{"formula": "CrSCl", "sg": "Pmmn, orthorhombic", "case": "ε_biax = +1% in the (001) plane", "xc": "LDA", "magnetic moment per atom [μB per atom]": 1.0}
{"formula": "V2WS4Te2", "sg": "P3m1, trigonal", "xc": "PBEsol+DMFT", "computed band-gap energy [eV]": 0.0}
{"formula": "NbCo3NiAg", "sg": "R3m, rhombohedral", "xc": "HSE06", "magnetic moment per atom [μB per atom]": 0.9}
{"formula": "AcAgSO6", "sg": "P312, trigonal", "xc": "MACE-MPA-0 (machine-learned potential)", "incompressibility [GPa]": 101}
{"formula": "MgLa2CrO6", "sg": "R-3", "case": "-0.8% biaxial strain in the (0001) plane", "xc": "r²SCAN", "magnetic moment per atom [μB per atom]": 0.2}
{"formula": "Y2MnCuSi4", "sg": "Amm2, orthorhombic", "xc": "PET-OMat-S (machine-learned potential)", "ΔHf [eV per atom]": -0.6}
{"formula": "Sc3Ru2Ga", "sg": "P4/mmm, tetragonal", "case": "ε_biax = -2% in the (001) plane", "xc": "r²SCAN", "atomic volume [A^3/atom]": 17}
{"formula": "C2H8N6NiS2", "sg": "P21/c, monoclinic", "case": "at 2 GPa", "xc": "LDA", "remark": "doubtful", "electron band mass [m0]": 2.34}
{"formula": "Mn2Ni3", "sg": "R-3m, rhombohedral", "xc": "PET-OMat-S (machine-learned potential)", "G_VRH [GPa]": 103.0, "E_Hill [GPa]": 261.9, "c11 [GPa]": 359.8, "c12 [GPa]": 134.7, "c13 [GPa]": 86.69, "c33 [GPa]": 382.5}
{"formula": "NiAuAg3In", "sg": "P-6m2, hexagonal", "xc": "PET-OMat-S (machine-learned potential)", "incompressibility [GPa]": 99}
{"formula": "Ag3LaZr2", "sg": "P4/mmm, tetragonal", "xc": "WC", "average DOS within approximately ±0.2 eV of the Fermi level [states/eV per atom]": 1.168}
{"formula": "C18H14N2O2Se2", "sg": "P21/c", "xc": "rVV10", "remark": "without LO-TO splitting", "maximum zone-center phonon frequency (no LO-TO splitting) [cm^-1]": 3112}
{"formula": "Sr2ZrPdO6", "sg": "Fm-3m", "xc": "LDA", "remark": "doubtful", "electron band mass [m0]": 0.38}
{"formula": "AuAg2Te2", "sg": "C2/m", "xc": "r²SCAN", "average DOS within approximately ±0.2 eV of the Fermi level [states/eV per atom]": 0.233}
{"formula": "Ti4RuCo4Ni", "sg": "P4/mmm", "xc": "LDA", "average DOS within approximately ±0.2 eV of the Fermi level [states/eV per atom]": 0.945}
{"formula": "CsZrI3", "sg": "P63/mmc, hexagonal", "xc": "MACE-MPA-0 (machine-learned potential)", "atomic volume [A^3/atom]": 42}
{"formula": "La2PdZnP2O2", "sg": "P-4m2, tetragonal", "xc": "PBEsol", "computed band-gap energy [eV]": 0.0}
{"formula": "SnGe4C", "sg": "Cm", "case": "-1.5% uniaxial strain along [001]", "xc": "HSE06", "computed band-gap energy [eV]": 0.0}
{"formula": "C16H11BrO", "sg": "P1", "xc": "r2SCAN+rVV10", "ΔHf [eV per atom]": -0.1}
{"formula": "CuSiP2", "sg": "I-42d", "case": "-3.6% uniaxial strain along [100]", "xc": "r²SCAN", "atomic volume [A^3/atom]": 18}
{"formula": "PdFe4", "sg": "C2/m, monoclinic", "case": "lattice fixed to that of PdNi4", "xc": "PBEsol", "average DOS within approximately ±0.2 eV of the Fermi level [states/eV per atom]": 1.307, "spin polarization ratio near the Fermi energy [%]": -20.00, "maximum spin magnetic moment on a single atom [Bohr magnetons]": 2.455}
{"formula": "ordered BaMo0.5W0.5O3", "sg": "Fm-3m, cubic", "xc": "r²SCAN", "average DOS within approximately ±0.2 eV of the Fermi level [states/eV per atom]": 0.153, "spin polarization ratio near the Fermi energy [%]": -91.99, "G_VRH [GPa]": 92.16, "E_Hill [GPa]": 235.6, "c11 [GPa]": 329.9, "c12 [GPa]": 100.5}
{"formula": "HMnOI", "sg": "Pmc21", "case": "-2% biaxial strain in the (010) plane", "xc": "r²SCAN", "magnetic moment per atom [μB per atom]": 0.0}
{"formula": "ordered Cd0.8Zn0.2S", "sg": "R3m, rhombohedral", "case": "ε_biax = +0.8% in the (0001) plane", "xc": "HSE06", "computed band-gap energy [eV]": 2.2}
{"formula": "GeTiS2Te2", "sg": "P-3m1", "xc": "rev-vdW-DF2", "average DOS within approximately ±0.2 eV of the Fermi level [states/eV per atom]": 0.364}
{"formula": "LuScNb2Si2", "sg": "Ima2, orthorhombic", "xc": "r²SCAN", "ΔHf [eV per atom]": -0.7}
{"formula": "W3Au", "sg": "Pm-3n, cubic", "case": "+0.8% strain applied along the [111] axis", "xc": "PBEsol", "strain-induced change in total energy [meV atom⁻¹]": 0.304, "uniaxial stress (+ tensile, − compressive) [GPa]": 0.937}
{"formula": "NpB2C", "sg": "R-3m, rhombohedral", "xc": "r²SCAN", "average DOS within approximately ±0.4 eV of the Fermi level [states/eV per atom]": 0.532, "spin polarization ratio near the Fermi energy [%]": 58.28, "maximum spin magnetic moment on a single atom [Bohr magnetons]": 3.356, "expt.": "ordered moment 0.3 μB (for Np, 4 K, 237Np Mössbauer spectroscopy)"}
{"formula": "GdC2", "sg": "C2/m, monoclinic", "xc": "PBEsol", "vL (polycrystal) [km s⁻¹]": 4.701, "polycrystalline transverse sound velocity [km s⁻¹]": 2.402, "Debye temperature from elastic constants [K]": 339.1}
{"formula": "Cs3H2F", "sg": "Immm, orthorhombic", "xc": "r²SCAN", "computed Eg (direct) [eV]": 3.177}
{"formula": "Zr3PtGa5", "sg": "P-62m, hexagonal", "xc": "SCAN+rVV10", "ΔHf [eV per atom]": -0.8}
{"formula": "Ti3VAl2N2", "sg": "P-3m1, trigonal", "case": "ordered P-3m1 structure with 17% unlike-atom pairs", "xc": "MACE-MPA-0 (machine-learned potential)", "G_VRH [GPa]": 112.1, "E_Hill [GPa]": 276.4, "maximum phonon frequency at Γ (simulation cell) [cm^-1]": 561.3, "relative energy vs. P3m1 ordering [meV atom⁻¹]": 0.577, "Hill-averaged Poisson ratio": 0.233, "vL (polycrystal) [km s⁻¹]": 8.480}